Q: What does r²SCAN+rVV10 give for A15 V$_3$Sn (remark: in its own antiferromagnetic order)?
A: The net magnetic moment μ is 0.00 Bohr magnetons per atom.

Task: estimate the r²SCAN+U+rVV10 result for cubic perovskite TlMnCl3 in Pm-3m (remark: in its own antiferromagnetic order).
Answer: net magnetic moment μ 0.00 Bohr magnetons per atom

Task: estimate the AM05 result for GdMnO$_3$ in Pnma, #62.
Answer: net magnetic moment μ 0.60 Bohr magnetons per atom

Task: estimate the r²SCANh result for γ-TiAl in P4/mmm (remark: in its own antiferromagnetic order).
Answer: net magnetic moment μ 0.00 Bohr magnetons per atom

Q: What does r²SCAN give for dhcp La in P63/mmc?
A: The net magnetic moment μ is 0.00 Bohr magnetons per atom.

Q: What does LDA give for hcp Co?
A: The net magnetic moment μ is 1.51 Bohr magnetons per atom.
In experiments on it, the saturation moment per atom is 1.715 μB (hcp, 0 K).

Q: What does revPBE give for V$_5$Ge$_3$ in I4/mcm, #140?
A: The net magnetic moment μ is 0.00 Bohr magnetons per atom.

Q: What does HSEsol give for Ca2CuO3 in Immm (remark: in its own antiferromagnetic order)?
A: The net magnetic moment μ is 0.00 Bohr magnetons per atom.

Task: estimate the r²SCAN+rVV10 result for LiYbW$_2$O$_8$ in P2/c, #13 (remark: in its own antiferromagnetic order).
Answer: net magnetic moment μ 0.00 Bohr magnetons per atom

Task: estimate the GGA-PBE result for FeSi-type CoSi.
Answer: net magnetic moment μ 0.00 Bohr magnetons per atom

Q: What does r²SCAN0 give for fcc Ca?
A: The net magnetic moment μ is 0.00 Bohr magnetons per atom.

Q: What does GGA-PBEsol give for KEuPSe$_4$ in P2$_1$/m, #11 (remark: in its own antiferromagnetic order)?
A: The net magnetic moment μ is 0.00 Bohr magnetons per atom.

Task: estimate the vdW-DF3-opt2 result for Th$_3$Si$_2$ in P4/mbm, #127.
Answer: net magnetic moment μ 0.00 Bohr magnetons per atom

Task: estimate the vdW-DF-cx result for NbMn2 in P63/mmc (remark: in its own antiferromagnetic order).
Answer: net magnetic moment μ 0.00 Bohr magnetons per atom

Q: What does r²SCAN0 give for Tl$_2$Ba$_2$CaCu$_2$O$_8$ in I4/mmm, #139 (remark: in its own antiferromagnetic order)?
A: The net magnetic moment μ is 0.00 Bohr magnetons per atom.

Task: estimate the LDA result for MgFe$_2$O$_4$ in Imma, #74.
Answer: net magnetic moment μ 0.08 Bohr magnetons per atom
Measurements on MgFe2O4 (spinel, Fd-3m) find a saturation moment per atom of 0.157 μB (0 K).

Q: What does vdW-DF2 give for Heusler Co2TiSn in Fm-3m?
A: The net magnetic moment μ is 0.50 Bohr magnetons per atom.
When it is measured, the saturation moment per atom is 0.4925 μB (L2_1 Heusler, 5 K, SQUID magnetometry).

Q: What does SCAN give for Mo3Sb7 in Im-3m?
A: The net magnetic moment μ is 0.00 Bohr magnetons per atom.

Q: What does r²SCAN+D4 give for CeIn$_3$ in Pm$\bar{3}$m, #221 (remark: in its own antiferromagnetic order)?
A: The net magnetic moment μ is 0.00 Bohr magnetons per atom.

Task: estimate the r²SCAN+D3 result for L12 TaRh$_3$ in Pm$\bar{3}$m, #221.
Answer: net magnetic moment μ 0.00 Bohr magnetons per atom

Q: What does rVV10 give for TiB in Pnma?
A: The net magnetic moment μ is 0.00 Bohr magnetons per atom.

Task: estimate the BLYP result for TmPt3 in Pm-3m (remark: 4f moments left out).
Answer: net magnetic moment μ 0.00 Bohr magnetons per atom

Task: estimate the B3LYP result for ilmenite NiTiO$_3$ in R$\bar{3}$, #148 (remark: in its own antiferromagnetic order).
Answer: net magnetic moment μ 0.00 Bohr magnetons per atom
In the lab, NiTiO3 (R-3) shows a saturation moment per atom of 0.446 μB (in a saturating field, 1.5 K, pulsed-field magnetisation).

Q: What does PBE+D3 give for Co4Nb2O9 in P-3c1 (remark: D3 may have made this false; in its own antiferromagnetic order)?
A: The net magnetic moment μ is 0.00 Bohr magnetons per atom.

Task: estimate the r²SCAN+D3 result for SrFe$_2$As$_2$ in I4/mmm, #139 (remark: in its own antiferromagnetic order).
Answer: net magnetic moment μ 0.00 Bohr magnetons per atom

Task: estimate the vdW-DF2 result for tetragonal CeC2 in I4/mmm (remark: in its own antiferromagnetic order).
Answer: net magnetic moment μ 0.00 Bohr magnetons per atom

Task: estimate the revPBE+D3 result for skutterudite CeOs$_4$P$_{12}$.
Answer: net magnetic moment μ 0.00 Bohr magnetons per atom

Task: estimate the PBE+D3 result for Heusler-type Mn$_3$Si (remark: in its own antiferromagnetic order).
Answer: net magnetic moment μ 0.00 Bohr magnetons per atom

Q: What does r²SCAN+D3 give for BaIrO3 in Pm-3m (remark: in its own antiferromagnetic order)?
A: The net magnetic moment μ is 0.00 Bohr magnetons per atom.
Experiment gives BaIrO3 (9R, C2/m) a saturation moment per atom of 0.006 μB (single crystal, weak ferromagnetism, approximate, below Tc).

Q: What does B3LYP give for Ni$_3$V$_2$O$_8$ in Cmce, #64?
A: The net magnetic moment μ is 0.15 Bohr magnetons per atom.

Task: estimate the RPBE result for Sr2Co2O5 in Ima2.
Answer: net magnetic moment μ 0.10 Bohr magnetons per atom

Task: estimate the PBE+U result for perovskite KNiF$_3$ (remark: in its own antiferromagnetic order).
Answer: net magnetic moment μ 0.00 Bohr magnetons per atom